Simulation summary

Li3Sn (space group Fm-3m, #225); PET-OMat-S (machine-learned potential); bulk modulus 29 GPa
δ-NbN; r2SCAN (remark: doubtful); bulk modulus 325 GPa [experimental value: bulk modulus 319 GPa (on a polycrystal)]
V2RuNi3 (space group P4/mmm, #123); PBEsol; bulk modulus 246 GPa
LiZn2AlO4 (space group I-42m, #121); MACE-MPA-0 (machine-learned potential); bulk modulus 114 GPa
AgH2OCl (space group Pmma, #51); PBEsol; bulk modulus 37 GPa
K5PtAgO2 (space group P4/mmm, #123); MACE-MPA-0 (machine-learned potential); bulk modulus 18 GPa
Sc6AsP4Bi (space group C2/m); MACE-MPA-0 (machine-learned potential); bulk modulus 87 GPa
Zr2PdMn3Al2 (space group P3m1, #156); MACE-MPA-0 (machine-learned potential); bulk modulus 80 GPa
BaPdZn3 (space group Pm-3m, #221); PBEsol; bulk modulus 62 GPa
TaRh6Ga (space group P4/mmm, #123); PET-OMat-S (machine-learned potential); bulk modulus 220 GPa
Ti2Cu3Ni (space group Cmmm, #65); r2SCAN; bulk modulus 148 GPa
Fe3PtMn4 (space group Pmmm, #47); PET-OMat-S (machine-learned potential); bulk modulus 65 GPa
TiRhCoCu (space group F-43m, #216); MACE-MPA-0 (machine-learned potential); bulk modulus 188 GPa
Nb4Cu3 (space group P6/mmm, #191); HISS; bulk modulus 177 GPa
MgSc2GeO6 (space group R3, #146), on the lattice of MgSc2HfO6; MACE-MPA-0 (machine-learned potential); bulk modulus 104 GPa
Hf2Ni2Au (space group P4/mbm, #127); SevenNet-l3i5 (machine-learned potential); bulk modulus 161 GPa
Ag2NiAl3 (space group P3m1, #156); MACE-MPA-0 (machine-learned potential); bulk modulus 90 GPa
VGe2 (space group I4/mmm, #139); PBEsol; bulk modulus 147 GPa
C4H20B4F2N2O6 (space group P-1, #2), at 3 GPa; MACE-MPA-0+D3(BJ) (machine-learned potential); bulk modulus 20 GPa
NbRu2Zn (space group Fm-3m, #225), on the lattice of WRu2Zn; PBEsol; bulk modulus 276 GPa
LaSr3Pd (space group I4mm, #107); PBEsol; bulk modulus 18 GPa
HfIr (space group P4/mmm, #123); LDA; bulk modulus 238 GPa
Cd2Zn8Se3STe6 (space group Pm); Stillinger-Weber (force field); bulk modulus 66 GPa
Ca2Ni3CuSiGe (space group P3m1, #156); r2SCAN; bulk modulus 83 GPa